Calculated properties

Within r²SCAN, hexagonal PbCdCa [No. 189] is found to have a net magnetic moment μ of 0.00 μB per atom.
Within r²SCAN, YRe2 [P63/mmc] is found to have a net magnetic moment μ of 0.00 μB per atom.
Within r²SCAN, tetragonal CuHf₂Sb₃ [No. 115] is found to have a net magnetic moment μ of 0.00 μB per atom.
Within r²SCAN+rVV10, 4H-cadmium dibromide is found to have a net magnetic moment μ of 0.00 μB per atom.
Within r²SCAN, orthorhombic Fe₂ScSi₂ [No. 57] is found to have a net magnetic moment μ of 0.00 μB per atom.
Within r²SCAN+rVV10, orthorhombic ordered HfI₀.₅Br₁.₅ [No. 31] is found to have a net magnetic moment μ of 0.00 μB per atom.
rhombohedral Ba₄Na₉O [No. 146] was studied in GGA-PBEsol, where its net magnetic moment μ equals 0.00 μB per atom.
orthorhombic Re₅WB₂ [No. 38] was studied in r²SCAN, where its net magnetic moment μ equals 0.00 μB per atom.
GaVO4 [C2221] was studied in r²SCAN+U, where its net magnetic moment μ equals 0.00 μB per atom.
rhombohedral PbKF₃ [No. 161] was studied in HSE06+D3, where its net magnetic moment μ equals 0.00 μB per atom.
C14 ZrFe2 [P63/mmc] was studied in r²SCAN, where its net magnetic moment μ equals 1.22 μB per atom. Measurements on ZrFe2 (Fd-3m) find a saturation moment per atom of 1.153 μB (single crystal, 4.2 K, saturation magnetization).
TlFeO2 [P1] was studied in r²SCAN, where its net magnetic moment μ equals 0.00 μB per atom.
tetragonal caesium hexafluoroarsenate [No. 131] was studied in GGA-PBE, where its net magnetic moment μ equals 0.00 μB per atom.
monoclinic strontium metaphosphate [No. 7] was studied in r²SCAN, where its net magnetic moment μ equals 0.00 μB per atom.
Li4Si [R-3m] was studied in GGA-PBE, where its net magnetic moment μ equals 0.00 μB per atom.
Within r²SCAN, monoclinic RhY₄LiSi₄ [No. 11] is found to have a net magnetic moment μ of 0.12 μB per atom.
LiTaN2 [R-3m] was studied in r²SCAN, where its net magnetic moment μ equals 0.00 μB per atom.
Within r²SCAN+U, monoclinic FeCsGeO₄ [No. 5] is found to have a net magnetic moment μ of 0.00 μB per atom.
Within r²SCAN+rVV10, orthorhombic UNi₃O₆ [No. 36] is found to have a net magnetic moment μ of 0.00 μB per atom.
orthorhombic NiTh [No. 62] was studied in GGA-PBE, where its net magnetic moment μ equals 0.00 μB per atom.
hexagonal Fe₆LuGe₆ [No. 191] was studied in GGA-PBE, where its net magnetic moment μ equals 0.00 μB per atom.
hexagonal ThRb₂F₆ [No. 189] was studied in r²SCAN0, where its net magnetic moment μ equals 0.00 μB per atom.
rhombohedral ordered Sr₀.₅Ca₀.₅O [No. 166] was studied in r²SCAN+rVV10, where its net magnetic moment μ equals 0.00 μB per atom.
trigonal Ba₃Ti₃O₁₂B₂ [No. 157] was studied in r²SCAN, where its net magnetic moment μ equals 0.00 μB per atom.
Within r²SCAN, cubic trigermanium tetranitride [No. 215] is found to have a net magnetic moment μ of 0.00 μB per atom.
Within r²SCAN, orthorhombic BeNi₂Zr [No. 62] is found to have a net magnetic moment μ of 0.00 μB per atom.
La3NbSb5 [P-62m] was studied in r²SCAN, where its net magnetic moment μ equals 0.00 μB per atom.
Within GGA-PBE, WIrB [Pnma] is found to have a net magnetic moment μ of 0.00 μB per atom.
orthorhombic Fe₃K₂As₄ [No. 72] was studied in r²SCAN, where its net magnetic moment μ equals 0.00 μB per atom.
Within r²SCAN, tetragonal FeCsF₄ [No. 123] is found to have a net magnetic moment μ of 0.00 μB per atom.
rhombohedral SnNa₂B₃ [No. 166] was studied in r²SCAN, where its net magnetic moment μ equals 0.00 μB per atom.
Within r²SCANh, orthorhombic FeLuO₃ [No. 63] is found to have a net magnetic moment μ of 0.00 μB per atom. Experimentally, FeLuO3 (orthoferrite, Pnma) has a saturation moment per atom of 0.0108 μB (in a saturating field, weak ferromagnetic moment of canted antiferromagnet).